Simulation summary

1. Bi$_{2}$CoAlO$_{6}$ (P4/mmm, no. 123): MACE-MPA-0 (machine-learned potential) (remark: without LO-TO splitting) highest zone-center phonon 609 cm⁻¹
2. YBa$_{2}$NbO$_{6}$ (P4/mmm, no. 123): SevenNet-l3i5 (machine-learned potential) (remark: without LO-TO splitting) highest zone-center phonon 753 cm⁻¹; vs experiment: YBa2NbO6 (Fm-3m): highest zone-centre phonon 806 cm⁻¹ (powder, Raman)
3. Ga$_{2}$AlSb$_{3}$ (P3m1, no. 156): PBE (remark: without LO-TO splitting) highest zone-center phonon 312 cm⁻¹
4. ScGa$_{3}$O$_{6}$ (R3, no. 146): GFN1-xTB (tight binding) (remark: without LO-TO splitting) highest zone-center phonon 591 cm⁻¹
5. YHF (F$\bar{4}$3m, no. 216), at p = 12 GPa: LDA (remark: doubtful; without LO-TO splitting) highest zone-center phonon 1102 cm⁻¹
6. SiI$_{4}$ (P$\bar{4}$3m, no. 215): rev-vdW-DF2 (remark: without LO-TO splitting) highest zone-center phonon 368 cm⁻¹
7. Sc$_{3}$GaN$_{4}$ (P4/mmm, no. 123): PBE (remark: without LO-TO splitting) highest zone-center phonon 659 cm⁻¹
8. PbGeSi (Imma, no. 74): PET-OMat-S (machine-learned potential) (remark: without LO-TO splitting) highest zone-center phonon 363 cm⁻¹
9. wurtzite ZnO (P6$_{3}$mc, no. 186), +2% uniaxial deformation along [1$\bar{1}$00]: PW91 (remark: without LO-TO splitting) highest zone-center phonon 530 cm⁻¹; vs experiment: unstrained ZnO (P63mc): highest zone-centre phonon 551.7 cm⁻¹ (single crystal, 10 K, inelastic neutron scattering)
10. SnSi$_{7}$ (Pmm2, no. 25), in the GeSi$_{7}$ lattice: PET-OMAD-S (machine-learned potential) (remark: without LO-TO splitting) highest zone-center phonon 525 cm⁻¹
11. ZrSSe (C2/m, no. 12), +1.5% uniaxial deformation along [010]: optB88-vdW (remark: without LO-TO splitting) highest zone-center phonon 303 cm⁻¹
12. InGaO$_{3}$ (R3c, no. 161), -0.8% uniaxial deformation along [11$\bar{2}$0]: PBEsol (remark: without LO-TO splitting) highest zone-center phonon 635 cm⁻¹
13. VHfSi$_{2}$ (Pmmm, no. 47): LDA (remark: without LO-TO splitting) highest zone-center phonon 390 cm⁻¹
14. antiperovskite Ca$_{3}$PbO, at p = 3 GPa: PBE (remark: without LO-TO splitting) highest zone-center phonon 295 cm⁻¹
15. GeTiO3 (Pm-3m): MACE-MPA-0 (machine-learned potential) (remark: without LO-TO splitting) highest zone-center phonon 521 cm⁻¹
16. WO3 (Pm-3m): vdW-DF-cx (remark: without LO-TO splitting) highest zone-center phonon 585 cm⁻¹